Calculated properties

* PSb in No. 160: GGA-PBE computed band gap 0.00 eV
* Hf2Au in No. 139, (001) biaxial strain, ε∥ = +4.5%, ε⊥ = 0: GGA-PBE (remark: doubtful) energy relative to the unstrained cell 68.12 meV/atom
* TiNi2Cu in Fm-3m: GGA-PBE volume 12.3 Å³ per atom
* SnSi4C5 in No. 156, -1% uniaxial strain parallel to [0001]: GGA-PBEsol computed smallest direct gap 2.508 eV
* W5Mo in No. 65: PW91 volume 16.2 Å³ per atom
* face-centered cubic Pt: GGA-PBE bulk modulus 243 GPa; vs experiment: bulk modulus = 277 GPa (298 K)
* TiSnSe4, sheet, +1.5% biaxial strain in its plane: GGA-PBEsol mean distance to the nearest neighbour 2.592 Å, height between the outermost atoms 3.094 Å, shortest distance from Se to its first shell of neighbours 2.571 Å, longest distance from Se to its first shell of neighbours 2.758 Å
* Mn2Sb in No. 129, AFM, alternating (110) planes: LAK (remark: doubtful: it includes the strain energy of another functional's geometry) energy relative to the ferromagnetic start -9.80 meV per Mn atom
* Fe3Ni4Hg in No. 47: vdW-DF-cx magnetic moment 1.30 μB per atom
* NiAsSe in No. 198: GGA-PBE volume 16.9 Å³ per atom; vs experiment: volume = 16.66 Å³/atom (diffraction)
* Th2CeO6 in No. 71, +0.8% uniaxial strain parallel to [001]: r²SCAN volume 14.3 Å³ per atom
* AuCrO2 in R-3m, on the lattice of AgCrO2: r²SCAN lowest optical phonon at the zone centre (negative if imaginary) 113.5 cm⁻¹
* Li2HSeCl in No. 74: r²SCAN (remark: doubtful: it includes the strain energy of another functional's geometry) formation energy -1.21 eV per atom
* SbTaO4 in No. 65: GGA-PBEsol bulk modulus 160 GPa
* CoNiAl4 in No. 166: EAM (force field) volume 16.9 Å³ per atom
* AgAlTe2O8 in P2/c: PET-MAD-S 1.6 (machine-learned potential) (remark: without LO-TO splitting) highest zone-center phonon 797 cm⁻¹